Simulation summary

| compound | symmetry | case | method | remark | result | experimental value |
|---|---|---|---|---|---|---|
| thulium oxide selenide | No. 194 | - | HSE06 | 4f levels left out | computed smallest direct gap 3.00 eV | - |
| K2GeTeO6 | No. 163 | - | HSE06 | - | computed smallest direct gap 4.96 eV | - |
| MnTiO3 | R3c | - | r2SCAN | - | highest magnetic moment on any atom 4.06 μB; magnetisation μ_0M 0.00 T; min(E_non-FM) − E_FM -43 meV per magnetic atom | ordered moment = 3.9 μB (for Mn, at 2 K, by neutron diffraction) |
| In2Co4NbTa | No. 123 | - | r2SCAN | - | calculated density 10.65 g cm⁻³; ΔE vs. competing phases -1 meV/atom; atomization energy per atom 4.90 eV per atom; N(E_F) 0.20 per eV per atom | - |
| As2Te2Se | No. 160 | - | r2SCAN+D4 | - | calculated density 6.08 g cm⁻³; ΔE vs. competing phases 48 meV/atom | - |
| SrNa4SeI4 | No. 82 | - | r2SCAN | - | calculated density 3.82 g cm⁻³; ΔE vs. competing phases 33 meV/atom; atomization energy per atom 2.99 eV per atom | - |
| NH4FeF4 | I-4c2 | - | r2SCAN | - | atomic volume 9.1 A^3/atom | - |
| Y2Pt3Si | P6/mmm | - | r2SCAN | - | atomic volume 20.0 A^3/atom | - |
| TaK3Te4 | No. 217 | - | r2SCAN+rVV10 | - | magnetic moment per atom 0.00 μ_B/atom | - |
| V2Cs2HF5 | No. 40 | - | r2SCAN+U | - | heat of formation -2.57 eV per atom | - |
| LiCrS2 | R-3m | - | r2SCAN | - | highest magnetic moment on any atom 2.80 μB; magnetisation μ_0M 0.00 T; min(E_non-FM) − E_FM -1 meV per magnetic atom | LiCrS2 (P-3m1): ordered moment = 2.26 μB (powder, for Cr, neutron diffraction) |
| CrAlCoO4 | No. 74 | - | r2SCAN+U | - | highest magnetic moment on any atom 2.49 μB; magnetisation μ_0M 0.00 T; min(E_non-FM) − E_FM -37 meV per magnetic atom | - |
| VMnLi2F6 | No. 13 | - | r2SCAN+U | - | atomic volume 11.2 A^3/atom | - |
| pyrochroite manganous hydroxide | No. 164 | - | r2SCAN | - | atomic volume 8.9 A^3/atom | volume = 8.20 Å³/atom (300 K, diffraction) |
| RaTe2 | No. 15 | - | PBEsol | - | calculated density 6.39 g cm⁻³ | - |
| CrLi2Cl2F2 | No. 43 | - | PBE, unrelaxed | - | average altermagnetic spin splitting (PBE) 0.018 eV; largest altermagnetic band splitting calculated with PBE 0.14 eV; maximum site-resolved magnetic moment calculated with PBE 2.98 μB | - |
| Cs2CdC2O6 | No. 166 | - | HSE06 | - | heat of formation -1.58 eV per atom | - |
| CsNiF4 | P4/mbm | - | r2SCAN+U | the magnetic order is undecided | magnetic moment per atom 0.17 μ_B/atom | - |
| Fe2ThP2 | No. 129 | treated as non-magnetic | r2SCAN | - | atomic volume 14.6 A^3/atom | - |
| LiCuFe4O8 | R3m | double counting: following, kelvin: 600 | PBEsol+DMFT at 600 K, paramagnetic | - | gap in the paramagnetic DMFT spectral function 0.0 eV; largest dynamically screened local magnetic moment along a single axis in the paramagnetic phase (DMFT) 4.7 μB; maximum DMFT instantaneous local moment √⟨m_z²⟩ 4.69 μB | - |
| RbAgBr4 | P21/c | - | r2SCAN+rVV10 | - | calculated density 4.42 g cm⁻³; atomization energy per atom 2.47 eV per atom | - |
| V2Fe4O11 | No. 150 | - | r2SCAN+rVV10 | - | calculated density 4.12 g cm⁻³; ΔE vs. competing phases 88 meV/atom; atomization energy per atom 5.55 eV per atom | - |
| caustic soda | No. 19 | - | PBE | - | computed energy band gap 3.31 eV | - |
| Pt3FeO6 | No. 65 | - | r2SCAN+U | - | heat of formation -0.92 eV per atom | - |
| SnLa | No. 225 | - | PBE | - | calculated density 6.01 g cm⁻³; atomization energy per atom 4.27 eV per atom; N(E_F) 1.14 per eV per atom | - |
| vanadium diantimonide | No. 140 | - | r2SCAN | - | calculated density 7.62 g cm⁻³; ΔE vs. competing phases 105 meV/atom; atomization energy per atom 3.34 eV per atom; N(E_F) 0.46 per eV per atom | - |
| W2Cs3Br9 | No. 160 | - | r2SCAN+rVV10 | - | atomic volume 33.2 A^3/atom | - |
| FeSi2 | P4/mmm | - | r2SCAN+rVV10 | - | atomic volume 12.2 A^3/atom | volume = 12.88 Å³/atom (diffraction) |
| CrB3C | No. 31 | - | r2SCAN | - | shear modulus μ 203.2 GPa; Young's modulus 493 GPa | - |
| InLuO3 | No. 161 | - | r2SCAN | - | calculated density 8.49 g cm⁻³; ΔE vs. competing phases 49 meV/atom; atomization energy per atom 5.86 eV per atom | InLuO3 (P63cm): density = 8.3 g/cm³ |
| IrGdSi3 | No. 107 | - | r2SCAN | - | shear modulus μ 69 GPa; Young's modulus 176 GPa | - |
| La2CsCl5 | No. 140 | - | r2SCAN | - | atomic volume 30.5 A^3/atom | - |